Calculated properties

Compound & Symmetry & Case & Theory & Remark & Cell volume per atom [Å^3/atom] & lab value \\
\hline
ScCuSn & P6₃mc & - & PBEsol & - & 18.5 & - \\
BaCaLi2P2 & P-3m1 & - & PBEsol & - & 21.3 & - \\
fcc Pd & - & +0.8% uniaxial strain along [111] & BLYP & - & 16.3 & unstrained Pd (Fm-3m): volume 14.75 Å³/atom (diffraction) \\
Ca₂CdI₂Br₄ & C2/m & - & HSE06+D3(BJ) & - & 32.5 & - \\
AgAuGa₂Se₄ & I-4 & - & PBEsol & - & 24.2 & - \\
Cs2VI3F & Immm & - & HSE06 & - & 37.6 & - \\
Y₂Sc₂AlN₅ & R3m & +1% uniaxial strain along [1-100] & HSE06 & - & 12.0 & - \\
ordered Ga₀.₇₅Al₀.₂₅P₀.₅Sb₀.₅ & P3m1 & -2% uniaxial strain along [11-20] & HSE06 & - & 24.3 & - \\
ScTiAg₈ & P4/m & - & WC & - & 16.8 & - \\
ordered ZnTe₀.₂₅Se₀.₇₅ & Cm & - & HSE06 & - & 29.1 & - \\
Cr₅Pt & Cmmm & - & r2SCAN & doubtful & 13.9 & - \\
Ti7AlN2 & Fm-3m & - & MS1 & - & 14.3 & - \\
RuB2 & Pmmn & +1% biaxial strain in the (100) plane & HSE06 & - & 8.9 & unstrained RuB2 (Pmmn): volume 8.97 Å³/atom (diffraction) \\
YCo₃B₂ & P6/mmm & at 5 GPa & r2SCAN & - & 10.4 & YCo3B2 (P6/mmm) at ambient pressure: volume 11.01 Å³/atom (diffraction) \\
MgCN2 & R-3m & +2% biaxial strain in the (0001) plane & r2SCAN & - & 11.2 & - \\
NbRu₂Mo₅ & I4/mmm & - & PET-OMAD-S (machine-learned potential) & - & 15.1 & - \\